Crystal	Symmetry	Case	Theory	Computed band gap [eV]	expt.
ZnO	F-43m	-1.5% biaxial strain in the (111) plane	HSE06	2.31	unstrained ZnO (zinc blende, F-43m): band gap = 3.27 eV
RuFe3C4	R3	-	GW (G0W0 from PBE)	0.35	-
monoclinic Hf3S2Se2Te2	C2/m, no. 12	-	r2SCAN+rVV10	0.00	-
tetragonal SnCsCl2Br	P4/mmm, no. 123	+1% biaxial strain in the (001) plane	HSE06@PBE	1.22	unstrained SnCsCl2Br (alloy, Pm-3m): band gap = 2.42 eV (diffuse reflectance)